Fm-3m CaF2(110) on Pna21 MgSiN2(010) by r²SCAN+rVV10 with HSE06 band edges => valence band lineup (CaF2 measured from MgSiN2) -3.45 eV, conduction band lineup (CaF2 measured from MgSiN2) 0.456 eV
HfSe2 on MoSe2 by HSE06 with r²SCAN's spin-orbit shift => theoretical band gap Eg of MoSe2 1.79 eV, theoretical band gap Eg of HfSe2 1.13 eV
AlCu2GaO4 in P2/m by DD-RSH-CAM with spin-orbit coupling => theoretical electronic band gap 3.76 eV [experiment: CuAl0.5Ga0.5O2 (alloy, R-3m): band gap 2.84 eV (optical absorption)]
Fdd2 PtF4(010) on P-1 HfZrO4(110) [baddeleyite (110)] by r²SCAN+rVV10 => ideal work of separation 0.616 J/m2, minimum atom–atom distance between film and substrate 2.20 Å, interface dipole (ID) 3.19 eV
RuO2(100) [P4_2/mnm]/Nb3Au(100) [Pm-3n] interface, lattice match 2 by r²SCAN+rVV10 => ideal work of separation 5.40 J/m2, minimum atom–atom distance between film and substrate 1.98 Å, work function difference (RuO2 minus Nb3Au) 1.92 eV
Fm-3m RbH(100) on P21/c As2Se3(010) by r²SCAN+rVV10 with HSE06 band edges => valence band lineup (RbH measured from As2Se3) -0.135 eV, conduction band lineup (RbH measured from As2Se3) 1.80 eV
BiO2(100) [C2/c]/InVO4(011) [Cmcm] interface by r²SCAN+rVV10 => ideal work of separation 0.342 J/m2, minimum atom–atom distance between film and substrate 2.57 Å, interface dipole (ID) -0.530 eV
BiGaGe6O16 in Pmmn by r²SCAN => G 124 GPa, elastic modulus (E) 313 GPa
AcGa5HfLa4O18Sr in P3 by r²SCAN => mass density 7.63 g/cc, decomposition energy ΔEd (compound minus competing phases) 23 meV atom⁻¹, cohesive energy per atom 6.15 eV per atom
MgSe(100) [Fm-3m]/Bi2TeO6(010) [Cmce] interface by r²SCAN+rVV10 with HSE06 band edges => valence band lineup (MgSe measured from Bi2TeO6) 1.50 eV, conduction band lineup (MgSe measured from Bi2TeO6) 1.07 eV
Al2Ni5Ti in Cmmm, partner: Cu(001) by a learned potential, on a structure that it relaxed and DFT didn't => interfacial work of adhesion to (001)-oriented copper, with both relaxation and energies from an ML potential rather than DFT 4.21 J/m2, wetting ratio with Cu(001) from a machine-learned potential (structure relaxed with that potential, not with DFT) 1.11
C16 NiZr2 in I4/mcm by r²SCAN => formation energy -0.30 eV per atom [experiment: formation enthalpy -93.5 kJ/mol (by direct synthesis calorimetry)]
HfO2(101) [P4_2/nmc]/Ge2As2Te5(0001) [P-3m1] interface by r²SCAN+rVV10 => ideal work of separation 0.350 J/m2, minimum atom–atom distance between film and substrate 3.05 Å, interface dipole (ID) 0.719 eV
Si0.5Ge0.5/Ge on Si0.5Ge0.5(110) by HSE06+SOC => conduction band lineup (Ge measured from Si0.5Ge0.5) 0.0922 eV, valence band lineup (Si0.5Ge0.5 measured from Ge) -0.536 eV, theoretical band gap Eg of Si0.5Ge0.5 0.991 eV, theoretical band gap Eg of Ge 0.548 eV
MgF2(100) [P4_2/mnm]/SiO2(01-11) [P3_221] interface by r²SCAN+rVV10 with HSE06 band edges => valence band lineup (MgF2 measured from SiO2) -1.93 eV, conduction band lineup (MgF2 measured from SiO2) -0.163 eV
DyCu2Si2 in I4/mmm by r²SCAN => atomic volume 15.5 Å³ per atom
I4/mmm In(001) on 4H SiC(11-20) by r²SCAN+rVV10 with HSE06 band edges (remark: this method failed a lab check: a barrier's change between two metals on one substrate) => Schottky barrier height for electrons 1.56 eV, Schottky barrier height for holes 1.58 eV
BaZrO3(110) [Pm-3m]/ZrOS(110) [P2_13] interface by r²SCAN+rVV10 => ideal work of separation 1.75 J/m2, minimum atom–atom distance between film and substrate 2.00 Å, interface dipole (ID) -1.06 eV
(11-20)-oriented Hf6PtSb2 surface in P-62m by r²SCAN => surface energy per unit area 1.77 J/m2
GaS on SnSe2 by r²SCAN+rVV10 => interlayer binding energy 12.5 meV Å⁻², interlayer distance 3.51 Å, interfacial dipole shift -0.0368 eV
ZrS2/PtS2 heterobilayer by HSE06 with r²SCAN's spin-orbit shift => theoretical band gap Eg of PtS2 2.62 eV, theoretical band gap Eg of ZrS2 1.98 eV
Fm-3m PbF2(110) on F-43m ZnSe(110) by r²SCAN+rVV10 => ideal work of separation 0.649 J/m2, minimum atom–atom distance between film and substrate 1.97 Å, interface dipole (ID) -1.57 eV
InAs/In0.25Al0.75As0.625Sb0.375 heterostructure, (001) orientation, at the in-plane lattice constant of InP by HSE06+SOC => conduction band lineup (In0.25Al0.75As0.625Sb0.375 measured from InAs) 1.14 eV, valence band lineup (InAs measured from In0.25Al0.75As0.625Sb0.375) 0.0328 eV, theoretical band gap Eg of InAs 0.319 eV, theoretical band gap Eg of In0.25Al0.75As0.625Sb0.375 1.50 eV
MgI2(0001) [P-3m1]/La2O2Se(0001) [P-3m1] interface by r²SCAN+rVV10 => ideal work of separation 0.307 J/m2, minimum atom–atom distance between film and substrate 3.66 Å, interface dipole (ID) -0.291 eV